{"compound": "Fe3Ni2", "space_group": "P4/mmm", "system": "-0.8% uniaxial strain along [100]", "method": "PBEsol", "net magnetization [μ_B/atom]": 1.68, "experiment": "unstrained Fe0.6Ni0.4 (alloy, Fm-3m): saturation moment per atom = 1.78 μB (magnetisation)"}
{"compound": "intermetallic Fe6PtPdNi2", "space_group": "P4mm", "system": "(001) plane strained biaxially by -1.5%", "method": "PBEsol", "net magnetization [μ_B/atom]": 1.79}
{"compound": "ilmenite TiNiO3", "space_group": "R-3", "method": "r2SCAN", "net magnetization [μ_B/atom]": 0.00, "experiment": "saturation moment per atom = 0.446 μB (in a saturating field, 1.5 K, pulsed-field magnetisation)"}
{"compound": "intermetallic EuAu", "space_group": "Cmcm", "method": "PBEsol+SOC", "net magnetization [μ_B/atom]": 3.51}
{"compound": "Cd4Mn6TeS3Se6", "space_group": "Pm", "system": "spins ferromagnetic", "method": "PBEsol", "net magnetization [μ_B/atom]": 1.50}
{"compound": "iron germanide (Fe3Ge)", "space_group": "Pm-3m", "system": "120° magnetically ordered state", "method": "LDA", "net magnetization [μ_B/atom]": 0.00, "experiment": "Fe3Ge (cubic, Pm-3m): saturation moment per atom = 1.65 μB"}
{"compound": "MnO", "space_group": "R-3m", "system": "-2.4% biaxial strain in the (0001) plane", "method": "PBEsol+U", "net magnetization [μ_B/atom]": 0.00}
{"compound": "gamma-MnS", "system": "under 1 GPa pressure", "method": "PBEsol+SOC", "remark": "not the ground state", "net magnetization [μ_B/atom]": 2.42}
{"compound": "intermetallic TiAu2In", "space_group": "P4/mmm", "method": "LDA (VWN)", "net magnetization [μ_B/atom]": 0.05}
{"compound": "BaSrRu2O6", "space_group": "Imm2", "system": "+1.5% uniaxial strain along [001], other dimensions held", "method": "MS-PBEl", "net magnetization [μ_B/atom]": 0.40}
{"compound": "copper iron sulfide (CuFeS2)", "space_group": "I-4", "system": "under uniaxial strain of +3% in the [001] direction", "method": "r2SCAN", "net magnetization [μ_B/atom]": 0.00}
{"compound": "calcium cobalt oxide (Ca3CoO6)", "space_group": "Fm-3m", "method": "r2SCAN", "net magnetization [μ_B/atom]": 0.30}
{"compound": "FeCoPd6", "space_group": "P4/mmm", "method": "MS-PBEl", "net magnetization [μ_B/atom]": 0.93}
{"compound": "Co4Ga3Ge", "space_group": "R3", "method": "r2SCAN", "net magnetization [μ_B/atom]": 0.40}
{"compound": "uranium oxide (U3O8)", "space_group": "P-62m", "system": "P-62m before relaxation", "method": "HSE12s", "net magnetization [μ_B/atom]": 0.18}
{"compound": "intermetallic UNi4In", "space_group": "F-43m", "method": "LDA", "net magnetization [μ_B/atom]": 0.00}
{"compound": "V2ZrSe4Te2", "space_group": "P3m1", "system": "↑↓↑↓ spin stacking of (10-10) planes", "method": "rev-vdW-DF2", "net magnetization [μ_B/atom]": 0.00}
{"compound": "chromium cadmium carbide (Cr2CdC)", "space_group": "Cm", "system": "magnetic configuration: parallel", "method": "r2SCAN", "remark": "doubtful", "net magnetization [μ_B/atom]": 0.85}
{"compound": "Mn3Mg4S6Se", "space_group": "R3m", "method": "r2SCAN", "net magnetization [μ_B/atom]": 1.07}
{"compound": "cobalt oxide (CoO)", "space_group": "P6_3mc", "method": "LDA", "remark": "not the ground state", "net magnetization [μ_B/atom]": 0.43}
{"compound": "bismuth thallium iron oxide (BiTl2FeO6)", "space_group": "P1", "system": "two-up, one-down spin sequence", "method": "PBEsol", "net magnetization [μ_B/atom]": 0.17}
{"compound": "cobalt nickel zinc oxide (CoNiZnO4)", "space_group": "Imma", "system": "under 2.5 GPa pressure", "method": "PBEsol", "net magnetization [μ_B/atom]": 0.14}
{"compound": "barium nickel oxide (Ba6Ni5O15)", "space_group": "R32", "method": "TASK", "net magnetization [μ_B/atom]": 0.08}
{"compound": "tantalum vanadium chromium nitride (TaV2CrN4)", "space_group": "R3m", "method": "PBEsol", "remark": "doubtful", "net magnetization [μ_B/atom]": 0.11}
{"compound": "intermetallic FeCo2Ni2", "space_group": "R3m", "system": "(0001) plane strained biaxially by +1.5%", "method": "LDA", "net magnetization [μ_B/atom]": 1.30}
{"compound": "neptunium chloride (NpCl3)", "space_group": "P6_3/m", "system": "under uniaxial strain of +0.5% in the [0001] direction", "method": "PBEsol", "net magnetization [μ_B/atom]": 1.00}
{"compound": "Mn2CrSe6", "space_group": "C2/m", "method": "HSE06", "net magnetization [μ_B/atom]": 0.92}
{"compound": "β-O", "space_group": "R-3m", "system": "at 0.5 GPa", "method": "optB88-vdW", "net magnetization [μ_B/atom]": 1.00}
{"compound": "intermetallic IrAg2Ni", "space_group": "I4/mmm", "method": "OFR2", "net magnetization [μ_B/atom]": 0.26}
{"compound": "BaCeCo2O6", "space_group": "P4/mmm", "method": "HSE06", "remark": "doubtful", "net magnetization [μ_B/atom]": 0.00}
{"compound": "alpha-FeBiO3", "method": "LC-ωPBE", "net magnetization [μ_B/atom]": 0.00, "experiment": "FeBiO3 (perovskite): saturation moment per atom = 0.01 μB (in a saturating field, 5 K, weak ferromagnetism of canted antiferromagnet, epitaxial film, SQUID magnetometry)"}
{"compound": "intermetallic MnPt3Ni4", "space_group": "P4/mmm", "system": "(001) plane strained biaxially by +1%", "method": "HSE12s", "remark": "not the ground state", "net magnetization [μ_B/atom]": 1.21}